Calculated properties

Q: What does DFT (r2SCAN) give for Y15Au16Sb (Fm-3m)?
A: The shear modulus G is 27 GPa and the E is 73 GPa.

Q: What does r²SCAN+rVV10 give for AgGa3As2Te2 (001) (P-4m2) (remark: may be polar)?
A: The E_surf is 1.0 J/m^2.

Q: What does r²SCAN+rVV10, against HSE06's band edges give for a substitutional germanium impurity at the arsenic site in Sb3AsS6 (Pmc21)?
A: The donor level below the CBM is 0.77 eV, the acceptor energy level EA measured from the top of the valence band is 0.67 eV and the deepest defect energy level (above the VBM or below the CBM, whichever is closer) is 0.67 eV.

Q: What does DFT (r2SCAN) give for CaIn (I4/mmm)?
A: The calculated density is 4.57 g cm⁻³, the decomposition energy (negative if stable) is -46 meV/atom, the cohesive energy per atom is 2.83 eV/atom and the DOS at the Fermi level is 0.40 per eV per atom.

Task: estimate the DFT (r2SCAN) result for Ba3Nb4O13 (C2/c).
Answer: elongation of the equilibrium crystal shape 1.17, equilibrium morphology flatness 1.14, ⟨γ⟩_Wulff 0.36 J/m^2 and formation energy of a 5 nm nanoparticle -2.945 eV/atom

Q: What does DFT (r2SCAN) give for LuGa11Si36C36N12 (Cm)?
A: The mean atomic volume is 11 Å³/atom.

Q: What does DFT (r2SCAN) give for RbKO (R-3m)?
A: The r2SCAN high-frequency relative permittivity is 3.09.

Q: What does hybrid DFT (HSE06) give for Bi4Te3S3 (R3m) (remark: without spin-orbit coupling)?
A: The calculated band gap Eg is 0.7 eV.
Measurements on Bi2Te1.5S1.5 (alloy, R-3m) find a band gap of 0.2 eV (ARPES at 10-80 K).

Task: estimate the DFT (r2SCAN) result for SrLaNiRuO6 (Pc).
Answer: calculated density 6.62 g cm⁻³, decomposition energy (negative if stable) -26 meV/atom and cohesive energy per atom 5.69 eV/atom

Task: estimate the hybrid DFT (HSE06) result for TlSbTe2 (R-3m).
Answer: calculated band gap Eg 0.3 eV

Task: estimate the hybrid DFT (HSE06) result for PbVTeO6 (P-31c).
Answer: calculated min. direct gap 2.85 eV

Task: estimate the DFT (r2SCAN) result for a nickel interstitial defect in Al3O3N (R-3m).
Answer: change in cell volume induced by one extra nickel atom 14.9 Å^3 and M_tot(host cell + one Ni atom) − M_tot(host cell) 0.00 Bohr magnetons